Q: What does r²SCAN give for Ga3CoSc3Ge2 (P-62m)?
A: The lattice parameter a is 6.630 Å, the unit-cell edge length c is 3.937 Å, the volumetric mass density is 6.073 g cm⁻³ and the mean nearest-neighbour (NN) spacing is 2.571 Å.

Task: estimate the r²SCAN result for Pb2GaNiO6 (R3).
Answer: lattice parameter a 5.431 Å, unit-cell edge length c 14.06 Å, volumetric mass density 8.860 g cm⁻³ and mean nearest-neighbour (NN) spacing 2.048 Å

Task: estimate the GGA-PBEsol result for RhFeMnGe (F-43m) (-0.8% biaxial strain in the (111) plane).
Answer: lattice parameter a 5.801 Å, volumetric mass density 9.743 g cm⁻³, mean nearest-neighbour (NN) spacing 2.502 Å, shortest bond length from Fe to its first coordination sphere 2.500 Å, longest Fe bond length in the first coordination shell 2.547 Å and strain along the (111) plane normal 0.645 %

Task: estimate the r²SCAN result for WCuO3F2 (P21/m).
Answer: lattice parameter a 3.702 Å, cell length b 9.601 Å, unit-cell edge length c 5.230 Å, volumetric mass density 6.205 g cm⁻³, mean nearest-neighbour (NN) spacing 1.852 Å and angle β between the conventional lattice vectors a and c 106.3 deg
As measured, it has a = 5.223, b = 9.599, c = 3.67 Å (cell quoted from ICSD 60759, on the paper's own axes).

Task: estimate the HSE result for β-MoSi2 (P6222).
Answer: lattice parameter a 4.572 Å, unit-cell edge length c 6.547 Å, volumetric mass density 6.395 g cm⁻³, mean nearest-neighbour (NN) spacing 2.544 Å, shortest bond length from Mo to its first coordination sphere 2.556 Å and longest Mo bond length in the first coordination shell 2.663 Å
In experiments on it, a = 4.64 Å and the density is 6.29 g/cm³ (C40, hexagonal, X-ray).

Task: estimate the GGA-PBEsol result for Co5Ir2Ru3 (P3m1).
Answer: lattice parameter a 2.634 Å, unit-cell edge length c 20.35 Å, volumetric mass density 13.34 g cm⁻³ and mean nearest-neighbour (NN) spacing 2.496 Å

Q: What does GGA-PBEsol give for Al2Fe3Mn (Cmmm) (at 6 GPa)?
A: The lattice parameter a is 3.971 Å, the cell length b is 11.86 Å, the unit-cell edge length c is 2.772 Å, the volumetric mass density is 7.034 g cm⁻³, the mean nearest-neighbour (NN) spacing is 2.387 Å and the shortest bond length from Mn to its first coordination sphere is 2.359 Å.

Task: estimate the GGA-PBEsol result for praseodymium oxysulfide (P-3m1) (+1.5% biaxial strain in the (11-20) plane).
Answer: lattice parameter a 3.917 Å, unit-cell edge length c 6.780 Å, volumetric mass density 6.461 g cm⁻³, mean nearest-neighbour (NN) spacing 2.443 Å, shortest bond length from Pr to its first coordination sphere 2.319 Å and longest Pr bond length in the first coordination shell 2.363 Å
Measurements on unstrained Pr2O2S (hexagonal, P-3m1) find a = 3.974, c = 6.825 Å and a density of 6.16 g/cm³.

Task: estimate the r²SCAN+rVV10 result for Cr2OTeBr2 (Pmmn) (at 1 GPa).
Answer: lattice parameter a 3.329 Å, cell length b 5.192 Å, unit-cell edge length c 14.83 Å, volumetric mass density 5.278 g cm⁻³, mean nearest-neighbour (NN) spacing 2.353 Å and ⟨d⟩ from the Te site to its 4 NNs 2.687 Å

Task: estimate the r²SCAN result for PtCu4Ag2 (Imm2) (+1.2% uniaxial strain along [100]).
Answer: lattice parameter a 2.795 Å, cell length b 3.557 Å, unit-cell edge length c 19.46 Å, volumetric mass density 11.42 g cm⁻³, mean nearest-neighbour (NN) spacing 2.579 Å and shortest bond length from Ag to its first coordination sphere 2.657 Å

Task: estimate the r²SCAN result for Mo3V (Fm-3m) (at 2.5 GPa).
Answer: lattice parameter a 6.202 Å, volumetric mass density 9.432 g cm⁻³, mean nearest-neighbour (NN) spacing 2.686 Å, shortest bond length from Mo to its first coordination sphere 2.686 Å, longest Mo bond length in the first coordination shell 2.686 Å and dilatation ΔV/V -0.952 %

Q: What does r²SCAN give for Si7Ge2Sn5 (R3m)?
A: The lattice parameter a is 4.160 Å, the unit-cell edge length c is 71.34 Å, the volumetric mass density is 4.359 g cm⁻³, the mean nearest-neighbour (NN) spacing is 2.477 Å, the shortest bond length from Sn to its first coordination sphere is 2.566 Å and the longest Sn bond length in the first coordination shell is 2.826 Å.

Q: What does r²SCAN give for Sc7YN8 (R-3m)?
A: The lattice parameter a is 3.225 Å, the unit-cell edge length c is 63.19 Å, the volumetric mass density is 4.514 g cm⁻³ and the mean nearest-neighbour (NN) spacing is 2.274 Å.

Q: What does HSE06+D3 give for CO2 (Pbcn) (remark: doubtful: two programs disagree under rVV10)?
A: The lattice parameter a is 4.857 Å and the cell length b is 6.420 Å.

Q: What does r²SCAN give for post-perovskite MgGeO3 (Cmcm) (+1% biaxial strain in the (001) plane)?
A: The lattice parameter a is 2.838 Å, the cell length b is 9.428 Å, the unit-cell edge length c is 6.903 Å, the volumetric mass density is 5.211 g cm⁻³, the mean nearest-neighbour (NN) spacing is 1.936 Å and the shortest bond length from Ge to its first coordination sphere is 1.897 Å.
In experiments on unstrained MgGeO3 (ilmenite, R-3), the density is 4.97 g/cm³.

Task: estimate the r²SCAN result for Co2TiSi6 (P-3m1).
Answer: lattice parameter a 3.647 Å, unit-cell edge length c 10.83 Å, volumetric mass density 4.450 g cm⁻³, mean nearest-neighbour (NN) spacing 2.310 Å, shortest bond length from Ti to its first coordination sphere 2.623 Å and longest Ti bond length in the first coordination shell 2.863 Å